DFT results

r²SCAN predicts that the Lu-Au-Sn compound LuAuSn [F-43m] has a rigidity modulus of 50 GPa and a modulus of elasticity in tension of 127 GPa.
r²SCAN predicts that B2 RhY [Pm-3m] has a rigidity modulus of 36.3 GPa and a modulus of elasticity in tension of 99 GPa.
r²SCAN predicts that titanium cobalt boride (Ti₂CoB₂) [Cmmm] has a rigidity modulus of 165 GPa and a modulus of elasticity in tension of 391 GPa.
r²SCAN+rVV10 predicts that gadolinium gold antimonide (GdAuSb) [P6₃/mmc] has a rigidity modulus of 38 GPa and a modulus of elasticity in tension of 99 GPa.
r²SCAN gives hafnium indium boride (HfInB) [P-6m2] a rigidity modulus of 65 GPa and a modulus of elasticity in tension of 167 GPa.
r²SCAN gives silver lanthanum lutetium sulfide (Ag₂LaLuS₄) [P2₁] a rigidity modulus of 16 GPa and a modulus of elasticity in tension of 43 GPa.
GGA-PBE gives chromium silicide (CrSi₂) [Fddd] a rigidity modulus of 135 GPa and a modulus of elasticity in tension of 330 GPa. Experimentally, CrSi2 (P6222) has a shear modulus of 153.3 GPa (single crystal) and a Young's modulus of 347 GPa.
r²SCAN+rVV10 predicts that Na2BeSi3 [Pmma] has a rigidity modulus of 34 GPa and a modulus of elasticity in tension of 81 GPa.
r²SCAN gives Zr2PdIn8 [P4/mmm] (no spin) a rigidity modulus of 26 GPa and a modulus of elasticity in tension of 70 GPa.
GGA-PBE predicts that rhodium telluride (Rh₃Te₂) [Cmcm] has a rigidity modulus of 50.2 GPa and a modulus of elasticity in tension of 135 GPa.
GGA-PBE predicts that zirconium niobium fluoride (ZrNbF₆) [Fm-3m] has a rigidity modulus of 24 GPa and a modulus of elasticity in tension of 65 GPa.
r²SCAN+rVV10 predicts that BiCs₂IO₆ [Fm-3m] has a rigidity modulus of 56 GPa and a modulus of elasticity in tension of 143 GPa.
r²SCAN predicts that MnCu2Zn [Fm-3m] has a rigidity modulus of 40 GPa and a modulus of elasticity in tension of 108 GPa.
GGA-PBE gives lutetium aluminum boride (LuAlB₄) [Cmmm] a rigidity modulus of 151 GPa and a modulus of elasticity in tension of 355 GPa.
r²SCAN predicts that potassium gadolinium ruthenium phosphide (KGdRu₄P₄) [P4/mmm] has a rigidity modulus of 54 GPa and a modulus of elasticity in tension of 133 GPa.
r²SCAN predicts that lutetium scandium cobalt boride (LuScCo₆B₄) [P6/mmm] (no spin) has a rigidity modulus of 138 GPa and a modulus of elasticity in tension of 346 GPa.